formula & symmetry & case & experiment & functional & remark & highest Γ-point phonon frequency [cm-1] \\
\hline
intermetallic Fe$_3$CoMn$_2$ & P4/mmm, tetragonal & external pressure of 2.5 GPa & - & MEAM (force field) & without LO-TO splitting & 272 \\
Ge1 N1 Sc2 Ti1 & P4/mmm, tetragonal & - & - & GGA-PBEsol & without LO-TO splitting & 622 \\
scandium cobalt iron germanide (ScCoFeGe$_2$) & I$\bar{4}$m2, tetragonal & (001) biaxial strain, ε$_∥$ = -2.25%, ε$_⊥$ = 0 & - & r2SCAN meta-GGA & without LO-TO splitting & 368 \\
manganese titanium fluoride (MnTiF$_6$) & R$\bar{3}$, rhombohedral & - & - & PET-OMat-S (machine-learned potential) & without LO-TO splitting & 617 \\
intermetallic ZrCoPtZn & F$\bar{4}$3m, cubic & lattice fixed to that of ZrCoNiZn & - & MACE-MPA-0 (machine-learned potential) & without LO-TO splitting & 251 \\
intermetallic V$_2$Ru & P4/mmm, tetragonal & - & - & GAM & without LO-TO splitting & 325 \\
B1 Ca3 O3 P1 & P6$_3$/mmc, hexagonal & - & - & GGA-PBEsol & without LO-TO splitting & 1295 \\
TiAl7 & P2/m & - & - & PET-OMAD-S (machine-learned potential) & without LO-TO splitting & 343 \\
barium silver antimonide (BaAg$_4$Sb$_2$) & R$\bar{3}$m, rhombohedral & - & - & r2SCAN meta-GGA & without LO-TO splitting & 135 \\
lutetium cobalt carbide (LuCoC$_2$) & Amm2, orthorhombic & +1.5% shear, axes [001] and [010] & - & r2SCAN meta-GGA & doubtful: the differences between the cells may be largely numerical noise or rounding; without LO-TO splitting & 1331 \\
GaAl2As3 & Immm & - & - & DFT-LDA & without LO-TO splitting & 247 \\
SiGe & P-6m2 & +3.6% shear strain between [0001] and [11-20] & Si0.5Ge0.5 (diamond-type random alloy, Fd-3m): highest zone-centre phonon 490 cm⁻¹ (film, 300 K, Raman scattering) & r2SCAN meta-GGA & without LO-TO splitting & 467 \\
ordered Sn$_{0.125}$Si$_{0.875}$ & Amm2, orthorhombic & - & - & r2SCAN meta-GGA & without LO-TO splitting & 495 \\
intermetallic LaCu$_2$Al$_3$ & P6/mmm, hexagonal & - & - & GGA-PBEsol & without LO-TO splitting & 416 \\
BeMg3S4 & I-42m & - & - & r2SCAN meta-GGA & without LO-TO splitting & 489 \\
intermetallic BaIr$_2$Cd & R$\bar{3}$m, rhombohedral & - & - & r2SCAN meta-GGA & without LO-TO splitting & 218 \\
copper zinc bromide (Cu$_2$ZnBr$_4$) & I$\bar{4}$2m, tetragonal & - & - & GGA-PBEsol & without LO-TO splitting & 208 \\
hexagonal Ni$_3$Sn & - & biaxial ε$_∥$ = +0.8%, (10$\bar{1}$0) plane & - & GGA-PBEsol & without LO-TO splitting & 264 \\
intermetallic LaScPt$_2$Zn & I$\bar{4}$m2, tetragonal & - & - & AM05 & without LO-TO splitting & 246 \\
strontium silver lithium germanide (SrAgLiGe$_2$) & I$\bar{4}$m2, tetragonal & - & - & HSE06 hybrid DFT & without LO-TO splitting & 338 \\
Al3 As1 N1 P1 & P3m1, trigonal & -1% strain applied along the [1$\bar{1}$00] axis & - & GGA-PBEsol & without LO-TO splitting & 680 \\
Ag1 La1 S1 Se1 & R$\bar{3}$m, rhombohedral & - & - & MACE-MPA-0 (machine-learned potential) & without LO-TO splitting & 248 \\
ruthenium platinum oxide (RuPtO$_4$) & Cmmm, orthorhombic & biaxial ε$_∥$ = +2.4%, (001) plane & - & GGA-PBEsol & without LO-TO splitting & 681 \\
TaCo2B2 & I4/mmm & -2.25% biaxial strain in the (110) plane, other dimensions held & - & SevenNet-l3i5 (machine-learned potential) & without LO-TO splitting & 858 \\